First-principles data

Crystal  Symmetry  System  Method  Result  experiment
WMoN  R3m, #160  -  PBEsol  lattice parameter along the a axis 2.873 Å; c lattice constant 14.90 Å; density 13.75 g/cm3; mean distance to the closest neighbouring atom 2.139 Å  -
delta-titanium hydride  Fm-3m, #225  -  PBEsol  lattice parameter along the a axis 4.376 Å; density 3.954 g/cm3; mean distance to the closest neighbouring atom 1.895 Å; shortest Ti–neighbor distance in the first coordination shell 1.895 Å; longest Ti–X distance (X = first-shell neighbor) 1.895 Å  a = 4.454 Å (high-temperature form, above 37 C), density 3.752 g/cm³ (fcc)
cubic lithium antimonide  -  -  r2SCAN  lattice parameter along the a axis 6.532 Å; density 3.399 g/cm3; mean distance to the closest neighbouring atom 2.828 Å  a = 6.56 Å (β, cubic), density 3.29 g/cm³ (β)
vacancy-ordered double perovskite cesium hexachlorostannate  -  under 4.5 GPa pressure  PBEsol  lattice parameter along the a axis 9.679 Å; density 4.375 g/cm3; mean distance to the closest neighbouring atom 2.648 Å; shortest Cl–neighbor distance in the first coordination shell 2.427 Å; longest Cl–X distance (X = first-shell neighbor) 2.427 Å; volume strain εV -18.14 %  Cs2SnCl6 (Fm-3m) at ambient pressure: a = 10.382 Å
IrRhCu6  P-6m2, #187  -  PBEsol  lattice parameter along the a axis 5.162 Å; c lattice constant 4.177 Å; density 11.65 g/cm3; mean distance to the closest neighbouring atom 2.556 Å  -
graphite (carbon)  P63/mmc, #194  under biaxial strain of -0.5% in the (0001) plane  rev-vdW-DF2  lattice parameter along the a axis 2.453 Å; c lattice constant 6.574 Å; density 2.329 g/cm3; mean distance to the closest neighbouring atom 1.416 Å; shortest C–neighbor distance in the first coordination shell 1.416 Å; longest C–X distance (X = first-shell neighbor) 1.416 Å  unstrained C (2H graphite, P63/mmc): a = 2.47, c = 6.724 Å (X-ray powder diffraction); unstrained C (lonsdaleite, P63/mmc): density 3.51 g/cm³
anatase titanium dioxide  -  under biaxial strain of -1% in the (001) plane  PBEsol  lattice parameter along the a axis 3.736 Å; c lattice constant 9.718 Å; density 3.912 g/cm3; mean distance to the closest neighbouring atom 1.917 Å; shortest O–neighbor distance in the first coordination shell 1.917 Å; longest O–X distance (X = first-shell neighbor) 1.996 Å  unstrained TiO2 (anatase, I41/amd): a = 3.782, c = 9.502 Å, density 3.84 g/cm³
GaBNP  P3m1, #156  under biaxial strain of +3% in the (0001) plane  PBEsol  lattice parameter along the a axis 3.275 Å; c lattice constant 5.317 Å; density 4.220 g/cm3; mean distance to the closest neighbouring atom 1.796 Å; shortest P–neighbor distance in the first coordination shell 2.024 Å; longest P–X distance (X = first-shell neighbor) 2.024 Å  -
α-Sn  Fd-3m  -  r2SCAN  lattice parameter along the a axis 6.568 Å; density 5.565 g/cm3; mean distance to the closest neighbouring atom 2.844 Å; shortest Sn–neighbor distance in the first coordination shell 2.844 Å; longest Sn–X distance (X = first-shell neighbor) 2.844 Å  a = 6.489 Å (alpha), density 5765 kg/m³ (α-Sn, 274 K)
Ta2Co  I4/mcm, #140  -  PBEsol  lattice parameter along the a axis 6.059 Å; c lattice constant 4.922 Å; density 15.47 g/cm3; mean distance to the closest neighbouring atom 2.544 Å  a = 6.116, c = 4.969 Å (diffraction)
aluminum nitride (AlN)  -  -  PBEsol  lattice parameter along the a axis 3.113 Å; c lattice constant 4.982 Å; density 3.256 g/cm3; mean distance to the closest neighbouring atom 1.891 Å; shortest N–neighbor distance in the first coordination shell 1.891 Å; longest N–X distance (X = first-shell neighbor) 1.903 Å  a = 3.11, c = 4.98 Å (wurtzite, 300 K), density 3.257 g/cm³
NaLi2Sb  Fm-3m, #225  -  r2SCAN  lattice parameter along the a axis 6.802 Å; density 3.348 g/cm3; mean distance to the closest neighbouring atom 2.945 Å  -
LaSF  P4/nmm  -  PBEsol  lattice parameter along the a axis 4.005 Å; c lattice constant 6.903 Å; density 5.698 g/cm3; mean distance to the closest neighbouring atom 2.671 Å  a = 4.02, c = 6.99 Å (PbClF type), density 5.581 g/cm³ (tetragonal PbFCl type, X-ray density)
rhodium (Rh)  -  -  PBEsol  lattice parameter along the a axis 3.783 Å; density 12.62 g/cm3; mean distance to the closest neighbouring atom 2.675 Å; average bond length from Rh to its 12 closest atoms 2.675 Å  a = 3.804 Å (fcc), density 12.39 g/cm³ (fcc, 293 K)
gallium phosphide (GaP)  -  under 1 GPa pressure  PBEsol  lattice parameter along the a axis 5.417 Å; density 4.207 g/cm3; mean distance to the closest neighbouring atom 2.346 Å; shortest Ga–neighbor distance in the first coordination shell 2.346 Å; longest Ga–X distance (X = first-shell neighbor) 2.346 Å; volume strain εV -1.132 %  GaP (zincblende, F-43m) at ambient pressure: a = 5.451 Å (298 K), density 4.13 g/cm³ (300 K)
ordered Ga0.5Al0.5N  R3m, #160  under biaxial strain of -0.8% in the (0001) plane  PBEsol  lattice parameter along the a axis 3.115 Å; c lattice constant 15.43 Å; density 4.791 g/cm3; mean distance to the closest neighbouring atom 1.900 Å; shortest Al–neighbor distance in the first coordination shell 1.887 Å; longest Al–X distance (X = first-shell neighbor) 1.898 Å  -
lanthanum scandate (LaScO3)  P-6m2, #187  under 6 GPa pressure  PBEsol  lattice parameter along the a axis 5.828 Å; c lattice constant 2.964 Å; density 4.416 g/cm3; mean distance to the closest neighbouring atom 2.175 Å; shortest La–neighbor distance in the first coordination shell 2.360 Å; longest La–X distance (X = first-shell neighbor) 2.360 Å  LaScO3 (perovskite, Pnma) at ambient pressure: density 5.786 g/cm³ (from unit-cell volume)
PbFCl-type CaFCl  -  under biaxial strain of -3% in the (001) plane  PBEsol  lattice parameter along the a axis 3.736 Å; c lattice constant 7.084 Å; density 3.175 g/cm3; mean distance to the closest neighbouring atom 2.501 Å; shortest Ca–neighbor distance in the first coordination shell 2.313 Å; longest Ca–X distance (X = first-shell neighbor) 2.313 Å  unstrained CaFCl (PbFCl type, P4/nmm): a = 3.894, c = 6.818 Å (single crystal, X-ray diffraction)
B2 MgAg  Pm-3m  -  PBEsol  lattice parameter along the a axis 3.284 Å; density 6.196 g/cm3; mean distance to the closest neighbouring atom 2.844 Å  a = 3.302 Å (diffraction), density 6.013 g/cm³ (beta', single crystal, 350 K)
hcp magnesium  P63/mmc, #194  under 1 GPa pressure  PBEsol  lattice parameter along the a axis 3.144 Å; c lattice constant 5.124 Å; density 1.841 g/cm3; mean distance to the closest neighbouring atom 3.140 Å; shortest Mg–neighbor distance in the first coordination shell 3.140 Å; longest Mg–X distance (X = first-shell neighbor) 3.144 Å  Mg (hex, P63/mmc) at ambient pressure: a = 3.21 Å, density 1.74 g/cm³
BN  Fmm2  at 1 GPa  rev-vdW-DF2  lattice parameter along the a axis 2.512 Å; lattice parameter b 6.433 Å; c lattice constant 4.343 Å; density 2.349 g/cm3; mean distance to the closest neighbouring atom 1.449 Å; shortest B–neighbor distance in the first coordination shell 1.449 Å  BN (phase not stated) at ambient pressure: density 2.25 g/cm³ (ceramic, 0 to 5% porosity)
TaNbCN  P3m1, #156  -  PBEsol  lattice parameter along the a axis 3.243 Å; c lattice constant 5.850 Å; density 9.345 g/cm3; mean distance to the closest neighbouring atom 2.018 Å  -
half-Heusler magnesium silver antimonide  -  under 1.5 GPa pressure  PBEsol  lattice parameter along the a axis 6.426 Å; density 6.357 g/cm3; mean distance to the closest neighbouring atom 2.782 Å; shortest Mg–neighbor distance in the first coordination shell 2.782 Å; longest Mg–X distance (X = first-shell neighbor) 2.782 Å; volume strain εV -2.092 %  -
Al3PSb2  I-4m2, #119  -  PBEsol  lattice parameter along the a axis 4.198 Å; c lattice constant 17.75 Å; density 3.772 g/cm3; mean distance to the closest neighbouring atom 2.540 Å  -